First-principles data

Compound & Symmetry & Case & Method & Mean atomic volume [A^3/atom] & lab value \\
\hline
Cd6BeNiCr16S32 & Cm, #8 & - & r²SCAN & 18.7 & - \\
Sr2C3 & Pnnm, #58 & - & r²SCAN & 17.3 & - \\
SrRu2SiBi2 & Cm, #8 & - & r²SCAN & 23.7 & - \\
Rb2NiSe3 & P21/m & no spin & r²SCAN & 28.7 & - \\
Mn3Pd4Te4 & P-43m, #215 & - & r²SCAN & 22.0 & - \\
Cu2ReCl6 & P-31c, #163 & - & r2SCAN+rVV10 & 21.7 & - \\
Ba2Ni3Ir5 & P6/mmm, #191 & - & r²SCAN & 21.0 & - \\
TiAsO3 & Fmm2, #42 & - & r2SCAN+U+rVV10 & 12.4 & - \\
CuSn3As5 & C2/c, #15 & - & r2SCAN+rVV10 & 26.8 & - \\
Y2BeO4 & P21/c, #14 & - & r²SCAN & 11.1 & Y2BeO4 (Pnma): volume = 12.98 Å³/atom (diffraction) \\
GaSnTaS5 & P1, #1 & - & r2SCAN+rVV10 & 22.1 & - \\
Li3Nd3Sb4 & I-43d & - & r2SCAN+rVV10 & 24.0 & - \\